First-principles data

CuAl2-type In<sub>2</sub>Cu by PBEsol => volume 19.2 Å³/atom
BeZnTe<sub>2</sub> in P3m1, No. 156 by HSE06 => volume 25.6 Å³/atom
MgGaAlSe<sub>2</sub>TeS in P1, No. 1 by r2SCAN => volume 26.5 Å³/atom
MgTiZn<sub>2</sub> in Fm-3m, No. 225 by r2SCAN => volume 15.9 Å³/atom
Ni<sub>3</sub>GaTe<sub>2</sub> in P6<sub>3</sub>/mmc, No. 194 by r2SCAN+D3(BJ) => volume 17.9 Å³/atom
Hf<sub>3</sub>TiCrN<sub>4</sub> in Cm, No. 8 by r2SCAN => volume 11.8 Å³/atom
CsH<sub>2</sub>N in P2<sub>1</sub>/m, No. 11 by SevenNet-l3i5 (machine-learned potential) (remark: doubtful: it relaxed to a cell whose proportions differ from the given one's by over 8%) => volume 20.3 Å³/atom
Ti2Te3 in C2/m by PBEsol => volume 23.4 Å³/atom
Li<sub>4</sub>SrBi<sub>2</sub> in C2/m, No. 12 by MACE-MPA-0 (machine-learned potential) => volume 24.4 Å³/atom
Cs<sub>2</sub>KInBr<sub>4</sub> in I4/mmm, No. 139 by PET-OMAD-S (machine-learned potential) => volume 41.1 Å³/atom
ScTe<sub>3</sub> in P2<sub>1</sub>/m, No. 11 by rev-vdW-DF2 => volume 28.0 Å³/atom
HfTiAg<sub>2</sub> in Cmm2, No. 35 by r2SCAN => volume 18.1 Å³/atom
PbSnSTe in P2<sub>1</sub>/m, No. 11 by PET-MAD-S 1.6 (machine-learned potential) => volume 30.6 Å³/atom
Pd<sub>2</sub>Al in I4/mmm, No. 139 by PET-MAD-S 1.6 (machine-learned potential) => volume 14.4 Å³/atom
La<sub>4</sub>ZnCdAs<sub>8</sub> in I-42m, No. 121 by PET-MAD-S 1.6 (machine-learned potential) => volume 24.6 Å³/atom
W<sub>5</sub>Mo<sub>4</sub> in I4/mmm, No. 139 by PET-OMat-S (machine-learned potential) => volume 16.0 Å³/atom
AgZnGaSe<sub>3</sub> in Cm, No. 8 by r2SCAN => volume 24.2 Å³/atom
Ta4Mo in I4/m by EAM (force field) => volume 17.5 Å³/atom
Cs<sub>2</sub>Rb<sub>2</sub>OBr<sub>2</sub> in I4/mmm, No. 139 by r2SCAN => volume 39.2 Å³/atom
CuPbAsO<sub>4</sub> in P-1, No. 2 by r2SCAN => volume 15.3 Å³/atom
CdHg<sub>3</sub>ZnTe<sub>5</sub> in R3m, No. 160 by PBEsol => volume 33.1 Å³/atom
Cd<sub>4</sub>As<sub>7</sub>P in P1, No. 1 by PBEsol => volume 26.5 Å³/atom
Ag2Hg6BiSbO12 in R-3 by SCAN+rVV10 => volume 15.5 Å³/atom
Ga2Te4Se in C2/m by rVV10 => volume 31.5 Å³/atom
HfZrTiNi4As2P2 in Pm by r2SCAN => volume 14.6 Å³/atom
LiCaSn in P-6m2, No. 187 by r2SCAN => volume 25.0 Å³/atom
TiMn3Co4 in Im-3m by PBEsol => volume 11.5 Å³/atom
ZrHgS<sub>2</sub> in R-3m, No. 166 by r2SCAN => volume 26.0 Å³/atom
Sc8Ag4Zn3Cd in Fmm2 by PBEsol => volume 19.1 Å³/atom
V<sub>3</sub>Ru<sub>4</sub>Ni in I4/mmm, No. 139 by SevenNet-l3i5 (machine-learned potential) => volume 13.4 Å³/atom
BiSb<sub>2</sub>As<sub>5</sub>Te<sub>6</sub> in Pm, No. 6 by PBEsol => volume 27.5 Å³/atom
AgBi<sub>2</sub>Se<sub>3</sub>Cl in P2<sub>1</sub>/m, No. 11 by PET-MAD-S 1.6 (machine-learned potential) => volume 26.1 Å³/atom; vs observed: volume = 25.25 Å³/atom (diffraction)